[PBEsol] elemental bismuth-IV in Cmce, -0.5% biaxial strain in the (100) plane: lattice parameter along the a axis = 11.41 Å, lattice parameter b = 6.630 Å, c lattice constant = 6.500 Å, crystallographic density Dx = 11.29 g/cm3, mean nearest-neighbour distance = 3.290 Å, shortest center-to-vertex distance in the Bi coordination polyhedron = 3.245 Å [experimental value: Bi (Cmce): a = 4.53, c = 4.87 Å (film, 1 layer, 295 K, STM, on the paper's own axes); unstrained Bi (α, R-3m): density 9790 kg/m³ (293 K)]
[rev-vdW-DF2] rhombohedral Si5C4Sn in R3m, at 4.5 GPa: lattice parameter along the a axis = 3.052 Å, c lattice constant = 47.97 Å, crystallographic density Dx = 3.954 g/cm3, mean nearest-neighbour distance = 1.901 Å, shortest center-to-vertex distance in the Sn coordination polyhedron = 2.249 Å, distance from Sn to its farthest first-shell neighbor = 2.249 Å
[r2SCAN] zinc blende gallium bismide: lattice parameter along the a axis = 6.354 Å, crystallographic density Dx = 7.216 g/cm3, mean nearest-neighbour distance = 2.751 Å, shortest center-to-vertex distance in the Bi coordination polyhedron = 2.751 Å, distance from Bi to its farthest first-shell neighbor = 2.751 Å
[PBE+U] rhombohedral Ni3SrO4 in R-3c: lattice parameter along the a axis = 8.156 Å, c lattice constant = 10.16 Å
[PBEsol] rhombohedral Ta3Hf2C5 in R-3m: lattice parameter along the a axis = 3.180 Å, c lattice constant = 39.05 Å, crystallographic density Dx = 13.98 g/cm3, mean nearest-neighbour distance = 2.239 Å, shortest center-to-vertex distance in the Ta coordination polyhedron = 2.228 Å, distance from Ta to its farthest first-shell neighbor = 2.230 Å
[PBE+D3(BJ)] rhombohedral InSbSe2Te in R3m, -1% biaxial strain in the (0001) plane: lattice parameter along the a axis = 4.080 Å, c lattice constant = 28.38 Å, crystallographic density Dx = 6.359 g/cm3, mean nearest-neighbour distance = 2.844 Å, shortest center-to-vertex distance in the Se coordination polyhedron = 2.802 Å, distance from Se to its farthest first-shell neighbor = 2.999 Å
[PBE] orthorhombic WTiO5 in Pmn21, -1% biaxial strain in the (001) plane: lattice parameter along the a axis = 3.764 Å, lattice parameter b = 3.900 Å, c lattice constant = 12.76 Å, crystallographic density Dx = 5.525 g/cm3, mean nearest-neighbour distance = 1.806 Å, shortest center-to-vertex distance in the W coordination polyhedron = 1.762 Å
[PBEsol] In3GaP4 in P-43m, -1% uniaxial strain along [111]: lattice parameter along the a axis = 5.757 Å, crystallographic density Dx = 4.684 g/cm3, mean nearest-neighbour distance = 2.435 Å, shortest center-to-vertex distance in the Ga coordination polyhedron = 2.374 Å, distance from Ga to its farthest first-shell neighbor = 2.385 Å, avg. transverse strain εT = 0.230 %
[PBEsol] half-Heusler LuNiSb in F-43m: lattice parameter along the a axis = 6.184 Å, crystallographic density Dx = 9.983 g/cm3, mean nearest-neighbour distance = 2.678 Å [experimental value: a = 6.219 Å (diffraction)]
[PBEsol] hexagonal Co9Mg5P7 in P-6, -2% uniaxial strain along [0001]: lattice parameter along the a axis = 9.150 Å, c lattice constant = 3.499 Å, crystallographic density Dx = 5.686 g/cm3, mean nearest-neighbour distance = 2.276 Å, shortest center-to-vertex distance in the Mg coordination polyhedron = 2.473 Å, distance from Mg to its farthest first-shell neighbor = 3.180 Å
[PBE] Nb2S5 in Cmmm: lattice parameter along the a axis = 4.926 Å, lattice parameter b = 14.81 Å, c lattice constant = 4.768 Å, crystallographic density Dx = 3.305 g/cm3, mean nearest-neighbour distance = 2.397 Å, minimum nearest-neighbour distance for Nb = 2.360 Å
[rev-vdW-DF2] trigonal MoTiSTe3 in P3m1: lattice parameter along the a axis = 3.545 Å, c lattice constant = 13.50 Å, crystallographic density Dx = 6.314 g/cm3, mean nearest-neighbour distance = 2.646 Å, shortest center-to-vertex distance in the S coordination polyhedron = 2.419 Å, distance from S to its farthest first-shell neighbor = 2.419 Å
[r2SCAN] rhombohedral Cu3ScSe3 in R-3, at 10 GPa: lattice parameter along the a axis = 6.566 Å, c lattice constant = 18.65 Å, crystallographic density Dx = 6.758 g/cm3, mean nearest-neighbour distance = 2.403 Å, shortest center-to-vertex distance in the Se coordination polyhedron = 2.361 Å, distance from Se to its farthest first-shell neighbor = 2.663 Å [experimental value: Cu3ScSe3 (trigonal, P-3) at ambient pressure: density 6.5 g/cm³ (X-ray)]
[r2SCAN] monoclinic Ge2BiSbS5 in Cm, -1% uniaxial strain along [001]: lattice parameter along the a axis = 12.33 Å, lattice parameter b = 5.516 Å, c lattice constant = 8.607 Å, crystallographic density Dx = 4.737 g/cm3, mean nearest-neighbour distance = 2.467 Å, shortest center-to-vertex distance in the Ge coordination polyhedron = 2.349 Å
[PBE] Ti2Mo2CN3 in P3m1, -1.5% uniaxial strain along [0001]: lattice parameter along the a axis = 2.900 Å, c lattice constant = 11.00 Å, crystallographic density Dx = 7.079 g/cm3, mean nearest-neighbour distance = 2.153 Å, shortest center-to-vertex distance in the N coordination polyhedron = 2.136 Å, distance from N to its farthest first-shell neighbor = 2.203 Å
[PBE] tetragonal SnInAg6 in P4/mmm: lattice parameter along the a axis = 4.245 Å, c lattice constant = 8.528 Å, crystallographic density Dx = 9.519 g/cm3, mean nearest-neighbour distance = 2.996 Å, shortest center-to-vertex distance in the In coordination polyhedron = 2.994 Å, distance from In to its farthest first-shell neighbor = 3.001 Å
[PBE] tetragonal iridium(IV) oxide in P42/mnm, -1% uniaxial strain along [001]: lattice parameter along the a axis = 4.556 Å, c lattice constant = 3.159 Å, crystallographic density Dx = 11.36 g/cm3, mean nearest-neighbour distance = 1.982 Å, shortest center-to-vertex distance in the O coordination polyhedron = 1.982 Å, distance from O to its farthest first-shell neighbor = 2.008 Å [experimental value: unstrained IrO2 (P42/mnm): density 11.655 g/cm³; unstrained IrO2 (rutile, P42/mnm): a = 4.49, c = 3.14 Å]
[PBEsol] WHfO4 in Cmmm, at 8 GPa: lattice parameter along the a axis = 6.718 Å, lattice parameter b = 6.876 Å, c lattice constant = 2.988 Å, crystallographic density Dx = 10.26 g/cm3, mean nearest-neighbour distance = 2.001 Å, mean distance between the hafnium site and the 6 closest atoms = 2.048 Å
[PBEsol] tetragonal Al2Hf3Ba3 in P-4m2: lattice parameter along the a axis = 4.867 Å, c lattice constant = 9.386 Å, crystallographic density Dx = 7.479 g/cm3, mean nearest-neighbour distance = 3.223 Å, shortest center-to-vertex distance in the Hf coordination polyhedron = 3.066 Å, distance from Hf to its farthest first-shell neighbor = 3.442 Å
[PBE+D3(BJ)] SnS2 in Fd-3m: lattice parameter along the a axis = 10.35 Å, crystallographic density Dx = 4.380 g/cm3, mean nearest-neighbour distance = 2.580 Å, minimum nearest-neighbour distance for Sn = 2.580 Å [experimental value: SnS2 (α): density 4.5 g/cm³]
[r2SCAN] monoclinic WTa5N3 in Cm: lattice parameter along the a axis = 5.263 Å, lattice parameter b = 9.111 Å, c lattice constant = 4.936 Å, crystallographic density Dx = 15.86 g/cm3, mean nearest-neighbour distance = 2.126 Å, interaxial angle β in the conventional cell = 90.35 °
[r2SCAN+D3(BJ)] LiCH3O3 in Pna21: lattice parameter along the a axis = 9.895 Å, lattice parameter b = 6.235 Å, c lattice constant = 4.779 Å, crystallographic density Dx = 1.576 g/cm3, mean nearest-neighbour distance = 1.197 Å [experimental value: a = 9.974, b = 6.41, c = 4.833 Å (single crystal, 110 K, high-resolution single-crystal X-ray diffraction, on the paper's own axes)]
[PBE] triclinic Cu2LiNaO4 in P-1, +1% biaxial strain in the (010) plane: lattice parameter along the a axis = 3.475 Å, lattice parameter b = 5.140 Å, c lattice constant = 5.300 Å, crystallographic density Dx = 4.108 g/cm3, mean nearest-neighbour distance = 1.952 Å, shortest center-to-vertex distance in the Li coordination polyhedron = 2.146 Å
[PBEsol] monoclinic Ga6P2AsSb3 in Pm: lattice parameter along the a axis = 7.120 Å, lattice parameter b = 4.114 Å, c lattice constant = 10.07 Å, crystallographic density Dx = 5.180 g/cm3, mean nearest-neighbour distance = 2.463 Å, interaxial angle β in the conventional cell = 90.03 °
[PBEsol] monoclinic aluminum(III) oxide in C2/c: lattice parameter along the a axis = 8.759 Å, lattice parameter b = 5.744 Å, c lattice constant = 5.101 Å, crystallographic density Dx = 2.894 g/cm3, mean nearest-neighbour distance = 1.791 Å, interaxial angle β in the conventional cell = 114.2 ° [experimental value: Al2O3 (hexagonal, R-3c): density 3970 kg/m³]
[PBEsol] tetragonal Ga3As2Sb in I-4m2: lattice parameter along the a axis = 4.120 Å, c lattice constant = 17.40 Å, crystallographic density Dx = 5.406 g/cm3, mean nearest-neighbour distance = 2.500 Å
[PBEsol] tetragonal LiCs2AsI6 in P4/mmm, +3% biaxial strain in the (001) plane: lattice parameter along the a axis = 5.875 Å, c lattice constant = 11.68 Å, crystallographic density Dx = 4.567 g/cm3, mean nearest-neighbour distance = 3.085 Å, shortest center-to-vertex distance in the Li coordination polyhedron = 2.937 Å, distance from Li to its farthest first-shell neighbor = 3.053 Å
[r2SCAN] orthorhombic Ga4PAs3 in Amm2, -3% biaxial strain in the (001) plane: lattice parameter along the a axis = 3.851 Å, lattice parameter b = 7.700 Å, c lattice constant = 11.50 Å, crystallographic density Dx = 5.207 g/cm3, mean nearest-neighbour distance = 2.382 Å, shortest center-to-vertex distance in the P coordination polyhedron = 2.357 Å
[PBEsol] Bi2MnTe4, two-dimensional crystal: lattice parameter along the a axis = 4.251 Å, mean nearest-neighbour distance = 2.952 Å, vertical height h between the lowest and highest atoms = 10.76 Å, shortest center-to-vertex distance in the Te coordination polyhedron = 2.872 Å, distance from Te to its farthest first-shell neighbor = 3.012 Å
[PBE+D3(BJ)] monoclinic Mo2W2Se7Te in Pm: lattice parameter along the a axis = 5.721 Å, lattice parameter b = 3.307 Å, c lattice constant = 12.92 Å, crystallographic density Dx = 8.422 g/cm3, mean nearest-neighbour distance = 2.548 Å, interaxial angle β in the conventional cell = 90.02 °
[PBE] orthorhombic In2CuAg5 in Pmm2: lattice parameter along the a axis = 4.765 Å, lattice parameter b = 5.928 Å, c lattice constant = 5.170 Å, crystallographic density Dx = 9.466 g/cm3, mean nearest-neighbour distance = 2.911 Å, shortest center-to-vertex distance in the Ag coordination polyhedron = 2.891 Å
[r2SCAN] tetragonal Al3YLa2O9 in P4/mmm, -0.75% biaxial strain in the (001) plane: lattice parameter along the a axis = 3.725 Å, c lattice constant = 11.32 Å, crystallographic density Dx = 6.255 g/cm3, mean nearest-neighbour distance = 2.015 Å, shortest center-to-vertex distance in the Y coordination polyhedron = 2.600 Å, distance from Y to its farthest first-shell neighbor = 2.634 Å